[PBE+D3(BJ)] ScB₇P₈ (Pmm2, No. 25): enthalpy of formation = 0.1 eV/atom
[PBE+D3(BJ)] SiO2 (Cc), at 6 GPa: electron effective mass m* = 0.51 m0; vs measured: SiO2 (amorphous): electron mass 0.5 m_e (film, tunnelling effective mass, thermally grown thin oxide, Fowler-Nordheim tunnelling)
[GGA-PBEsol] Al3As2P (P3m1): electron effective mass m* = 0.32 m0
[GGA-PBEsol] TiVO₄ (P4̄2₁m, No. 113), ε_[110] = +2%, uniaxial: unit-cell parameter a = 4.602 angstrom, lattice parameter c = 5.743 angstrom, mass density = 4.446 g/cm^3, mean NN distance = 1.874 angstrom, minimum distance from Ti to its nearest neighbors = 1.869 angstrom, maximum first-shell bond length around titanium = 2.078 angstrom
[GGA-PBE] Ga₂BAs₃ (P3m1, No. 156): unit-cell parameter a = 3.851 angstrom, lattice parameter c = 9.533 angstrom, mass density = 5.086 g/cm^3, mean NN distance = 2.285 angstrom
[GGA-PBE] Li₃As (P6₃/mmc, No. 194), lattice parameters set to Li₃Sb values (remark: doubtful): average ε∞ = 8.141, direction-averaged n(0) = 2.853
[r²SCAN] La5Sn3 (P63/mcm): volume per atom = 35 Å³/atom
[LDA (VWN)] La₂RuFeSi₂ (P4̄m2, No. 115): density of states N(E) averaged over approximately EF ± 0.2 eV = 0.818 states/eV per atom
[PET-MAD-S 1.6 (machine-learned potential)] WVGeSi₃ (Cm, No. 8): incompressibility = 181 GPa
[SevenNet-l3i5 (machine-learned potential)] MgZnO2 (P3m1): volume per atom = 12 Å³/atom
[GGA-PBEsol] rutile-type NiF₂: volume per atom = 11 Å³/atom; vs measured: volume 11.12 Å³/atom (diffraction)
[GGA-PBE] RuCoNiSi₆ (P3m1, No. 156), ε_[0001] = -1.5%, uniaxial: average strain perpendicular to the loading direction = 0.511 %
[GGA-PBE] WMo (Cmmm): density of states N(E) averaged over approximately EF ± 0.2 eV = 0.527 states/eV per atom
[WC] W₂CoGa (Fm3̄m, No. 225), lattice parameters set to Fe₂CoGa values: net magnetic moment μ = 0.3 μB per atom
[LDA (VWN)] antiperovskite Fe₃RhN, biaxially strained by -1% in the (001) plane: net magnetic moment μ = 1.6 μB per atom; vs measured: unstrained Fe3RhN (Pm-3m): saturation moment per atom 1.66 μB (powder, saturation magnetisation)
[RPBE] CrCoB₂ (Pmn2₁, No. 31) (remark: doubtful: it includes the strain energy of another functional's geometry): enthalpy of formation = -0.3 eV/atom
[GGA-PBEsol] wurtzite GaSb (P6₃mc, No. 186): unit-cell parameter a = 4.307 angstrom, lattice parameter c = 7.101 angstrom, mass density = 5.575 g/cm^3, mean NN distance = 2.643 angstrom; vs measured: GaSb (zincblende, F-43m): density 5610 kg/m³ (298 K)
[GGA-PBE] delta′-NbN (P63/mmc), -1% biaxial strain in the (11-20) plane: strain along the (112̄0) plane normal = 0.652 %
[vdW-DF-cx+U] ZrO2 (Fm-3m): polycrystalline Poisson's ratio ν (Hill average) = 0.311, vL (polycrystal) = 7.969 km/s, speed of sound (shear waves, polycrystal) = 4.174 km/s, Debye temperature from elastic constants = 626.6 K; vs measured: Poisson's ratio 0.31 (cubic, 298 K); ZrO2 (phase not stated): longitudinal speed of sound 7020 m/s, or 7.02 km/s (ceramic, sample density 5.70 g/cm3), transverse speed of sound 3660 m/s (ceramic, sample density 5.70 g/cm3)
[Stillinger-Weber (force field)] Cd₄SSe₂Te (P3m1, No. 156), biaxially strained by +1% in the (0001) plane: strain energy per atom = 1.823 meV atom⁻¹, mean in-plane normal stress in the tension-positive convention = 1.006 GPa
[GGA-PBEsol] YNi₂Al₃ (P6/mmm, No. 191): enthalpy of formation = -0.7 eV/atom
[PBE+D3(BJ)] TiMoSe₄ (Pmma, No. 51), pressurized to 1 GPa: density of states N(E) averaged over approximately EF ± 0.4 eV = 0.601 states/eV per atom
[LAK] Al₃Ti₂N₃O₄ (I4̄m2, No. 119) (remark: doubtful: it includes the strain energy of another functional's geometry): enthalpy of formation = -1.5 eV/atom
[GGA-PBEsol] Ni₄GeSi₃ (R3, No. 146), biaxially strained by -1.5% in the (0001) plane (remark: doubtful): density of states N(E) averaged over approximately EF ± 0.2 eV = 0.349 states/eV per atom
[GGA-PBEsol] MnFe2Ni3 (P4/mmm): density of states N(E) averaged over approximately EF ± 0.2 eV = 1.016 states/eV per atom, spin polarisation in the vicinity of the Fermi level = 23.58 %, largest on-site spin moment = 2.473 Bohr magnetons
[GGA-PBEsol] ω-Nb (P6/mmm, No. 191): density of states N(E) averaged over approximately EF ± 0.2 eV = 0.923 states/eV per atom, mean magnitude of the group velocity on the Fermi surface = 4.653 10⁵ m/s
[GGA-PBE] PbCdH₄ (P4/mmm, No. 123), pressurized to 8 GPa: volume per atom = 11 Å³/atom
[GGA-PBEsol] KLiMn₂O₄ (Pmm2, No. 25): net magnetic moment μ = 1.0 μB per atom
[GGA-PBE] ZnS (P6₃/mmc, No. 194): enthalpy of formation = -0.7 eV/atom; vs measured: ZnS (sphalerite, F-43m): formation enthalpy -202.9 kJ/mol (298 K)
[MACE-MPA-0 (machine-learned potential)] nickeline (NiAs) (P63/mmc): lowest zone-center optical phonon frequency (negative if imaginary) = 96.70 cm-1
[GGA-PBE] MoPt2-type VNi₂: volume per atom = 11 Å³/atom; vs measured: volume 11.57 Å³/atom (diffraction)
[GGA-PBE] Ca₂CuO₂Cl₂ (I4/mmm, No. 139): density of states N(E) averaged over approximately EF ± 0.2 eV = 0.118 states/eV per atom